{"formula": "GaAl2As3", "sg": "I-4m2", "case": "at a pressure of 2 GPa", "xc": "HSE06", "theoretical band gap [eV]": 2.05}
{"formula": "Ba2CN2Br2", "sg": "C2/m", "xc": "HSE06", "theoretical band gap [eV]": 4.99}
{"formula": "Hg4MgS5", "sg": "R3m", "xc": "HSE06", "theoretical band gap [eV]": 0.79}
{"formula": "InGaAl2P4", "sg": "Pmm2", "xc": "PBEsol", "theoretical band gap [eV]": 1.42}
{"formula": "scheelite-type YVO4", "xc": "r²SCAN+D3(BJ)", "theoretical band gap [eV]": 3.18, "observed": "YVO4 (I41/amd): band gap 3.78 eV (optical absorption)"}
{"formula": "Cu4TiSe4", "sg": "I-42m", "xc": "LDA", "theoretical band gap [eV]": 1.23, "observed": "Cu4TiSe4 (cubic, sulvanite-related 2x2x2 superstructure, F-43c): band gap 1.15 eV (film, spectroscopic ellipsometry)"}
{"formula": "Fe2Co3Pd", "sg": "P4mm", "xc": "r²SCAN+rVV10", "theoretical band gap [eV]": 0.00}
{"formula": "BeAgAuGeS4", "sg": "I-4", "xc": "CAM-B3LYP+SOC", "theoretical band gap [eV]": 4.18}